First-principles data

1. MgZnPI in P3m1, +1.6% biaxial strain in the (0001) plane: PBEsol theoretical band gap 0.72 eV
2. chalcopyrite copper gallium diselenide, +3% (001) biaxial strain: WC volume 22.6 Å³ per atom [experiment: unstrained CuGaSe2 (I-42d): volume = 21.76 Å³/atom (293 K, diffraction)]
3. Li2Ag3F6 in C2/m, on the lattice of Li2Cu3F6: PBE mean distance to the nearest neighbour 1.958 Å, mean distance from the Ag site to its first shell of neighbours 2.216 Å
4. In2GaNAs2 in #44: PBEsol formation energy -0.01 eV per atom
5. W2Mo3 in #12, -1% strain applied along the [001] axis: optB86b-vdW density of states within about 0.2 eV of the Fermi level 0.580 states/eV per atom
6. TiNiCuLi in P4mm: PW91 (remark: doubtful: the average over energy may be far from the value at the Fermi level itself, and can even change the other way) density of states within about 0.2 eV of the Fermi level 0.833 states/eV per atom
7. ZrTiCo2Si4 in #6, +1% (100) biaxial strain: PBEsol volume 13.4 Å³ per atom
8. Na2TaBiO6 in P4/mmm: PBE lowest optical phonon at the zone centre (negative if imaginary) -141.7 cm⁻¹